DFT results

[GGA-PBEsol] Co5Al2 (space group R-3m, No. 166): D_calc = 7.456 g/cm^3, average nearest-neighbor distance = 2.411 Å, lattice constant a = 3.943 Å, unit cell dimension c = 17.30 Å, Co-site bond distance averaged over the first neighbor shell = 2.549 Å
[DFT-LDA] Mo4Pt5Pd (space group P4/mmm, No. 123) (remark: doubtful: it includes the strain energy of another functional's geometry): ΔEf = -0.28 eV per atom
[PET-OMat-S (machine-learned potential)] ZrRh4Au4 (space group I4/mmm, No. 139): wavenumber of the lowest-lying optical phonon at the Brillouin zone centre (negative if imaginary) = 84.81 cm⁻¹
[HSE06+D3] HgCl2 (space group Pnma, No. 62), +1.5% biaxial strain in the (100) plane: lattice constant a = 12.77 Å, unit cell dimension c = 4.494 Å, D_calc = 5.015 g/cm^3, average nearest-neighbor distance = 2.291 Å, shortest Hg nearest-neighbour distance = 2.289 Å, maximum first-shell bond length around mercury = 2.294 Å; vs expt.: HgCl2 (Pnma): a = 12.735, b = 5.963, c = 4.325 Å (diffraction, on the paper's own axes); unstrained HgCl2 (Pnma): density 5.44 g/cm³
[HSE06+D3] CClF3 (space group Cmc21, No. 36), at 2 GPa: computed Eg = 8.80 eV
[GGA-PBEsol] ordered Mg0.25Cd0.25Zn0.5O (space group Pm, No. 6): mh* (harmonic average over directions) = 0.515 m_0, Hill shear modulus = 33.38 GPa, Hill-averaged Young's modulus = 91.98 GPa, Poisson's ratio νH in the Hill approximation = 0.378, polycrystalline P-wave velocity = 5.635 km/s
[r2SCAN+D3(BJ)] GeH3F2NOS (space group P-1, No. 2), at 0.5 GPa: mean atomic volume = 12.9 Å³/atom
[MACE-MPA-0 (machine-learned potential)] Sr2La2CuAgO8 (space group Amm2, No. 38) (remark: without LO-TO splitting): ω_max(Γ) = 604 cm⁻¹
[r2SCAN meta-GGA] MnFe3PtNi3 (space group Imm2, No. 44), -0.5% biaxial strain in the (001) plane: magnetization M = 1.89 μ_B/atom
[r2SCAN meta-GGA] PbCd4Se5 (space group Imm2, No. 44), -4.5% uniaxial strain along [001], other dimensions held: conduction-band effective mass = 0.56 m_0
[r2SCAN meta-GGA] K2LiScBr6 (space group I4/m, No. 87): mean atomic volume = 29.6 Å³/atom
[GGA-PBEsol] NbW2AgAl5 (space group C2), +0.5% biaxial strain in the (100) plane (remark: doubtful: it relaxed to a cell whose proportions differ from the given one's by over 8%): mean atomic volume = 15.9 Å³/atom
[SevenNet-0 (machine-learned potential)] Zr2HfTaC2N2 (space group C2/m): wavenumber of the lowest-lying optical phonon at the Brillouin zone centre (negative if imaginary) = 71.12 cm⁻¹
[GGA-PBEsol] Nb2TaSiGe5 (space group C2, No. 5), +2.4% biaxial strain in the (001) plane: mean atomic volume = 16.2 Å³/atom
[r2SCAN-L] Fe2Pt (space group P-3m1, No. 164), at 10 GPa: magnetization M = 2.07 μ_B/atom
[r2SCAN+SOC] Ta3V3In2 (space group I4mm, No. 107): mean atomic volume = 17.1 Å³/atom
[GGA-PBEsol] CdHg7Te8 (space group C2/m), at 2 GPa: density of electronic states g(E) within roughly 0.4 eV on either side of the Fermi level = 0.476 states/eV per atom
[rev-vdW-DF2] ZnCN2 (space group R-3m, No. 166): D_calc = 4.090 g/cm^3, average nearest-neighbor distance = 1.471 Å, lattice constant a = 3.245 Å, unit cell dimension c = 14.07 Å, mean bond length between the Zn site and its 2 nearest neighbours = 2.178 Å
[DFT-LDA] TiNbSe2Te2 (space group C2/m, No. 12): computed Eg = 0.00 eV
[r2SCAN meta-GGA] WNi3 (space group P4/mmm): lattice constant a = 2.626 Å, unit cell dimension c = 6.876 Å, D_calc = 12.61 g/cm^3, average nearest-neighbor distance = 2.494 Å
[r2SCAN meta-GGA] GaO (space group P41212): incompressibility = 103 GPa
[rVV10] PdS2Br6 (space group P-1, No. 2), on the lattice of PdSe2Br6: Hill shear modulus = 4.55 GPa, Hill-averaged Young's modulus = 11.95 GPa, Poisson's ratio νH in the Hill approximation = 0.314
[GGA-PBEsol] ordered GaAs0.75Sb0.25 (space group P-4m2, No. 115): incompressibility = 64 GPa
[GGA-PBEsol] Sc2CoAs (space group Amm2, No. 38), +2.4% biaxial strain in the (010) plane: mean atomic volume = 17.2 Å³/atom
[DD-r2SCANH] ordered Mg0.5Cd0.5Se (space group Amm2, No. 38), -0.5% biaxial strain in the (100) plane: computed Eg (direct) = 2.920 eV, median optical transition energy = 7.172 eV
[r2SCANh] LuCuO3 (space group Pbcm, No. 57): computed Eg (direct) = 2.147 eV, median optical transition energy = 4.141 eV
[r2SCAN+SOC] Ir3Pd2Cu (space group P-3m1, No. 164), at 3 GPa: density of electronic states g(E) within roughly 0.2 eV on either side of the Fermi level = 1.214 states/eV per atom
[WC] CoNi2Ga (space group P4/mmm): magnetization M = 0.46 μ_B/atom
[GGA-PBEsol] Pb2PtO2F2 (space group I4/mmm, No. 139), on the lattice of Ba2PtO2F2: density of electronic states g(E) within roughly 0.2 eV on either side of the Fermi level = 0.464 states/eV per atom
[HSE06 hybrid DFT] Ag2CuNTe4 (space group P-421m): density of electronic states g(E) within roughly 0.4 eV on either side of the Fermi level = 0.263 states/eV per atom
[GGA-PBEsol] Sr2TaZrO6 (space group R-3): computed Eg = 0.00 eV
[vdW-DF-cx] YFeB (space group P4/nmm, No. 129), at 8 GPa: computed Eg = 0.00 eV